Computed values

According to DSH, ScSeF [C2/m] (in the InSeF lattice) has a calculated band gap of 3.90 eV.

According to BEEF-vdW, NbRuCo [P6_3/mmc] has a density of states within about 0.2 eV of the Fermi energy of 0.777 states/eV per atom, a modulus of rigidity (Hill average) of 99.43 GPa, a Hill-averaged Young's modulus of 261.8 GPa, a stiffness matrix element C11 of 411.0 GPa, a stiffness matrix element C12 of 169.3 GPa and a stiffness matrix element C13 of 141.6 GPa.

According to SOGGA, C22H24S2 [P-1] (at 3 GPa) has an average electron effective mass of 3.83 m_0.

According to M05-2X, AuVF6 [R-3] (+3% uniaxial strain parallel to [0001]) has a calculated band gap of 5.11 eV.

According to r2SCAN+rVV10, strontium iron niobate [C2/m] (+2.4% uniaxial deformation along [010], cell otherwise fixed) (remark: not the ground state) has a maximum spin magnetic moment on a single atom of 4.062 Bohr magnetons, a strain energy of 6.394 meV atom⁻¹ and a longitudinal stress in uniaxial tension (+) or compression (−) of 6.704 GPa.

According to PBEsol, Zn6SSe2Te3 [Aem2] has a bulk modulus B of 58 GPa.

According to PET-OMat-S (machine-learned potential), FeCo15Ni4 [P4/mmm] has a volume per atom of 10.9 A^3/atom.

At the HSE06 level, Ga2Se2Te [I4_1md] ((100)-plane biaxial strain: +1%) shows a calculated band gap of 2.58 eV.

According to PBEsol, Hf2Zr7C6 [P1] has a density of states within about 0.4 eV of the Fermi energy of 0.514 states/eV per atom.

According to DD-r2SCANH, Bi2TeO6 [Cmce] has a calculated direct gap Eg,dir of 3.208 eV and a median of the energy distribution of optical transitions of 8.730 eV.

According to LDA, Pd3Co [P6_3/mmc] ((0001)-plane biaxial strain: -0.75%) has a density of states within about 0.2 eV of the Fermi energy of 1.422 states/eV per atom, an electron spin polarization in an energy window around EF of -70.11 % and a maximum spin magnetic moment on a single atom of 2.096 Bohr magnetons. In experiments on unstrained Pd3Co (alloy, Fm-3m), the ordered moment is 2 μB (for Co, neutron diffuse scattering).

According to HSE06+D3, cadmium thioindate [R-3m] (in the CdBi2S4 lattice) has a calculated band gap of 1.58 eV. Experimentally, unstrained CdIn2S4 (thiospinel, Fd-3m) has a band gap of 2.3 eV (powder, UV-vis/NIR diffuse reflectance).